Simulation summary

HSE06+D3 run on NbNa4S2F3 (R3m, no. 160) finished: energy of formation = -2.33 eV per atom
r2SCAN+rVV10 run on In2BaSiS6 (Cc, no. 9) finished: energy of formation = -1.16 eV per atom
r2SCAN+U run on Li3CrF6 (R3) finished: energy of formation = -3.15 eV per atom
r²SCAN run on EuHF3 (P21/m) finished: energy of formation = -3.15 eV per atom
r²SCAN run on WVC2 (P-6m2, no. 187) finished: energy of formation = -0.36 eV per atom
r²SCAN run on MoWCaO7 (P1, no. 1) finished: energy of formation = -2.52 eV per atom
r²SCAN run on CdZnMnTe3 (Imm2) finished: energy of formation = -0.56 eV per atom
r²SCAN run on rhombohedral FeLaO3 finished: energy of formation = -2.78 eV per atom [experiment: FeLaO3 (Pnma): formation enthalpy -2.848 eV/atom (298 K)]
r2SCAN+rVV10 run on TaCI (Pmmn, no. 59) finished: energy of formation = -0.36 eV per atom
r²SCAN run on ThOs4As12 (Im-3) finished: energy of formation = -0.44 eV per atom
r²SCAN run on Li3SCl (P6_3mc, no. 186) finished: energy of formation = -1.70 eV per atom
r2SCAN+rVV10 run on MoSi3N4F4 (P-3, no. 147) finished: energy of formation = -2.09 eV per atom
GGA-PBE run on MoVTi (I4mm, no. 107) finished: energy of formation = -0.06 eV per atom
r²SCAN run on Zn4PdLaGe2 (P4/mmm, no. 123) finished: energy of formation = -0.48 eV per atom
r²SCAN run on Co4La (I4/mmm, no. 139) finished: energy of formation = 0.06 eV per atom
r²SCAN run on Hf2LaCsO6 (Pmc2_1, no. 26) finished: energy of formation = -3.48 eV per atom
GGA-PBE run on FeCN2 (P6_3/mmc, no. 194) finished: energy of formation = 0.22 eV per atom
r²SCAN run on MnFeF6 (P-1) finished: energy of formation = -2.71 eV per atom
r²SCAN run on In2Re8P (P4/mmm, no. 123) finished: energy of formation = 0.56 eV per atom
r²SCAN run on GSO (Gd2SiO5) finished: energy of formation = -3.57 eV per atom
r²SCAN run on CoYPH (P4/nmm, no. 129) finished: energy of formation = -1.02 eV per atom
r²SCAN run on OsZr5C3 (P4/nmm, no. 129) finished: energy of formation = -0.82 eV per atom
HSE run on wurtzite GaP finished: energy of formation = -0.51 eV per atom [experiment: GaP (sphalerite, F-43m): formation enthalpy -24.8 kcal/mol (298 K, from cell with red phosphorus, emf)]
optB86b-vdW run on Bi2O6NH (Cm, no. 8) finished: energy of formation = -1.04 eV per atom